Formula	Space group	System	Method	Remark	Result	expt.
MgCdMn$_4$Te$_6$	P3m1	at the lattice parameters of MgCdZn$_4$Te$_6$	PBEsol	-	density of states within about 0.4 eV of the Fermi energy 0.452 states/eV per atom; spin polarization near the Fermi level -58.64 %; largest atomic spin magnetic moment 4.328 μB	-
epsilon-tantalum(III) nitride	P$\bar{6}$2m	-	r2SCAN	without LO-TO splitting	maximum zone-center phonon frequency (no LO-TO splitting) 696 cm^-1	-
WPtGe	P4/nmm	-	LDA	-	enthalpy of formation -0.06 eV atom⁻¹	-
BaPbSe$_2$	R$\bar{3}$m	-	PBEsol	-	elastic constant C$_{13}$ 37.63 GPa; elastic constant C$_{33}$ 67.23 GPa; elastic constant C$_{44}$ 37.83 GPa; ν$_H$ 0.280; longitudinal sound velocity v$_l$ (polycrystalline) 3.450 km/s; polycrystalline transverse sound velocity 1.906 km/s	-
TiVS2Te2	P-6m2	-	optB88-vdW	-	enthalpy of formation -0.81 eV atom⁻¹	-
ZnAl$_2$SnO$_6$	P$\bar{3}$m1	under biaxial strain of +2.4% in the (0001) plane	r²SCAN+D3(BJ)	-	lattice strain perpendicular to the (0001) planes -4.483 %	-
SiBiTe$_3$	R$\bar{3}$	-	HSE06+D3(BJ)	-	calculated band gap 1.05 eV	band gap = 0.25 eV (infrared absorption edge)
InSbO$_3$	R3m	-	LDA	-	cell volume per atom 15.0 Å³/atom	-
Ag2GaBO4	I-4	+0.75% biaxial strain in the (001) plane	PBEsol	-	strain energy per atom 0.456 meV per atom; mean in-plane stress σ$_∥$ (positive = tensile) 0.862 GPa	-
Ni$_2$Al$_3$	P6$_3$/mmc	-	PET-OMAD-S (machine-learned potential)	-	cell volume per atom 14.6 Å³/atom	-
sinoite (disilicon dinitride oxide)	-	under biaxial strain of -1.6% in the (100) plane	r2SCAN	-	maximum first-shell Si–neighbour separation r$_{max}$ 1.720 angstrom; lattice strain perpendicular to the (100) planes 0.595 %	-
ZrMoN	P4/nmm	pressurized to 8 GPa	MN15-L	-	calculated band gap 0.00 eV	-